First-principles data

When O3-NaScO₂ [R3̄m] (-1.5% (0001) biaxial strain) is calculated with GGA-PBEsol (remark: without LO-TO splitting), the highest zone-center phonon is 542 cm-1.
When HfTaW [Imma] is calculated with r²SCAN (remark: doubtful: it includes the strain energy of another functional's geometry), the formation energy is -0.1 eV/atom.
We ran GGA-PBE on LaYAl₂O₆ [I4̄2m] (remark: doubtful: it includes the strain energy of another functional's geometry) and found that its formation energy is -3.2 eV/atom.
We ran GGA-PBEsol on TaW3Si8 [Cmmm] and found that its formation energy is -0.5 eV/atom.
When ScFeGe [P6̄2m] is calculated with GGA-PBEsol, the formation energy is -0.6 eV/atom.
We ran r²SCAN on Si₃C [P3m1] (+0.8% (0001) biaxial strain) and found that its lattice constant a is 3.448 Å, its lattice constant c is 17.76 Å, its density is 2.623 g/cm³, its mean distance to the nearest neighbour is 2.047 Å, its shortest distance from Si to its first shell of neighbours is 1.922 Å and its longest distance from Si to its first shell of neighbours is 2.352 Å.
When Bi2TeO6 [R-3] is calculated with MACE-MPA-0 (machine-learned potential), the formation energy is -1.3 eV/atom.
We ran DFT-LDA on Co2Si-type Ni₂Ge and found that its density of states within about 0.4 eV of the Fermi level is 0.489 states/eV per atom.
When FeNi7 [Cmmm] (-1.2% uniaxial strain along [001]) is calculated with GGA-PBEsol, the volume is 10 Å³/atom.
We ran GGA-PBE on MoFe₃B₃ [Cmcm] and found that its volume is 9 Å³/atom.
We ran GGA-PBE on SnPbGeSiO₈ [P2] and found that its volume is 11 Å³/atom.
When FePtPd₂ [Fm3̄m] (at p = 4 GPa) is calculated with r²SCAN, the volume is 14 Å³/atom.
We ran r²SCAN on TiSi₃O₈ [P4̄m2] (P4̄m2 site ordering) and found that its lattice constant a is 5.377 Å, its lattice constant c is 7.714 Å, its density is 1.937 g/cm³ and its mean distance to the nearest neighbour is 1.625 Å.
When Al3P2As [P3m1] is calculated with GGA-PBEsol, the elastic constant C33 is 157.6 GPa and the elastic constant C44 is 38.36 GPa.
When alpha-BiI (+1.2% shear deformation between [010] and [100]) is calculated with PBE+D3(BJ), the computed band gap is 0.5 eV. As measured, BiI (C2/m) has a band gap of 0.17 eV (roughly, a direct gap, at 80 K, by angle-resolved photoemission, on a single crystal).
We ran DFT-LDA on IrPt₂NiSi₄ [Pm] (-1.5% (100) biaxial strain) and found that its computed band gap is 0.0 eV.
We ran HSE06@PBE on Sn4S2SeTe [Pmm2] (remark: doubtful: the step to a band edge, which was taken from another method's bands, may not hold here) and found that its computed band gap is 0.5 eV.
We ran GFN1-xTB (tight binding) on InGaAlP₃ [Imm2] (biaxially strained by +3% in the (001) plane, cell otherwise fixed) and found that its energy relative to the unstrained cell is 19.17 meV/atom and its mean in-plane stress, positive in tension is 4.124 GPa.
We ran DFT-LDA on LaCu₃S₃ [R3̄] (remark: doubtful: it includes the strain energy of another functional's geometry) and found that its formation energy is -1.0 eV/atom.
When Ca2Ag2CTe [P-6m2] is calculated with LAK (remark: doubtful: it includes the strain energy of another functional's geometry), the formation energy is 0.2 eV/atom.
When Hf₃Ti₅Si₈ [Pmm2] (at p = 5 GPa) is calculated with GGA-PBEsol, the density of states within about 0.4 eV of the Fermi level is 0.513 states/eV per atom.
When CdHgSSe [Pmm2] (biaxially strained by +3.6% in the (001) plane, cell otherwise fixed) is calculated with r²SCAN, the energy relative to the unstrained cell is 22.78 meV/atom and the mean in-plane stress, positive in tension is 3.559 GPa.
We ran AM05 on NaSb [P6₃/mmc] (remark: doubtful: it includes the strain energy of another functional's geometry) and found that its energy relative to the P21/c structure is 681.8 meV/atom.
We ran WC on CdSnSeTe [R3m] and found that its computed band gap is 0.0 eV.
When Re2SSe3 [P3m1] (on the lattice of W2SSe3) is calculated with PBE+D3(BJ), the mean distance to the nearest neighbour is 2.482 Å and the mean distance from the Re site to its 6 nearest neighbours is 2.503 Å.
We ran DFT-LDA on ZrSnSe4 [P-4m2] (at 1 GPa) and found that its density of states within about 0.2 eV of the Fermi level is 0.196 states/eV per atom.
When 3R-GaSe (+3% (0001) biaxial strain) is calculated with PET-MAD-S 1.6+D3(BJ) (machine-learned potential), the volume is 25 Å³/atom. As measured, unstrained GaSe (P63/mmc) has a volume of 24.13 Å³/atom (diffraction).
We ran GGA-PBE on K2NiF4-type Sr₂RuO₄ (-1.6% (001) biaxial strain) and found that its strain normal to the (001) plane is 1.018 %.
We ran GGA-PBEsol on Zn₂SnGeO₆ [R3] and found that its elastic constant C33 is 282.3 GPa, its elastic constant C44 is 82.14 GPa and its hole mass (harmonic mean over directions) is 2.331 m_e.
We ran PET-OMAD-S (machine-learned potential) on SnGe [P63mc] and found that its energy relative to the P2/c structure is -63.34 meV/atom.
When a sheet of WVTe4 is calculated with r²SCAN+rVV10 (remark: doubtful), the work function is 4.9 eV.
We ran PET-OMAD-S (machine-learned potential) on LiAg₃Cl₂Br₂ [P4mm] (under uniaxial strain of +2% in the [100] direction) and found that its volume is 21 Å³/atom.